Simulation summary

PBE+D3(BJ) gives ordered TiCl1.5I1.5 (Pm) (+1.5% uniaxial deformation along [010]) a volume per atom of 29.7 Å³ per atom.
Measurements on FeSO4 (Pnma) find a = 8.704, b = 6.801, c = 4.787 Å (293 K, diffraction, on the paper's own axes). Measurements on unstrained FeSO4 (orthorhombic) find a density of 3.65 g/cm³ (298 K). DFT (PBEsol) gives beta-FeSO4 (+3% uniaxial deformation along [001]) a lattice parameter along the a axis of 8.606 Å, a unit-cell edge length b of 6.625 Å, a c of 4.951 Å, a volumetric mass density of 3.574 g/cm³, a mean nearest-neighbor separation of 1.571 Å and a minimum first-shell distance around S of 1.474 Å.
LDA (VWN) predicts that monoclinic HfO2 (P2_1/c) (biaxially strained by -0.5% in the (100) plane) has a harmonic average of the effective mass of holes over crystal directions of 2.420 m₀.
In the lab, Ni (Fm-3m) shows a bulk modulus of 190 GPa (fcc). revPBE gives fcc Ni a bulk modulus K of 182 GPa.